Computed values

[DFT-PBEsol] wurtz-stannite Ag2CdSiS4: mean atomic volume = 21.5 Å³ per atom
[r2SCAN+SOC] AlB2-type scandium diboride: mean atomic volume = 10.0 Å³ per atom [measured: volume 10.08 Å³/atom (diffraction)]
[LAK] LuIr2Al3 [P6/mmm, #191]: mean atomic volume = 16.9 Å³ per atom
[DFT (LDA)] Au2In2Sb [P-3m1, #164]: mean atomic volume = 22.7 Å³ per atom
[DFT-r2SCAN] Pb3SSe2 [I4/mmm, #139]: mean atomic volume = 28.6 Å³ per atom
[DFT-r2SCAN] ZnAlBO4 [I-4, #82], pressurized to 8 GPa: mean atomic volume = 9.6 Å³ per atom
[DFT-PBEsol] K3AuSe2 [R-3c]: mean atomic volume = 34.1 Å³ per atom [measured: volume 34.49 Å³/atom (diffraction)]
[AM05] Ti6GaSn2 [P-62m, #189]: mean atomic volume = 17.7 Å³ per atom
[DFT-r2SCAN] Na2PtSe2 [Cmc21, #36], under uniaxial strain of -1.2% in the [010] direction: mean atomic volume = 22.4 Å³ per atom
[DFT-r2SCAN] CaGaH5 [P21, #4], +3% (001) biaxial strain: mean atomic volume = 11.0 Å³ per atom
[DFT-PBEsol] AsTaO4 [Cm, #8]: mean atomic volume = 13.9 Å³ per atom
[GAM] SrPb4Se5 [Immm, #71]: mean atomic volume = 32.5 Å³ per atom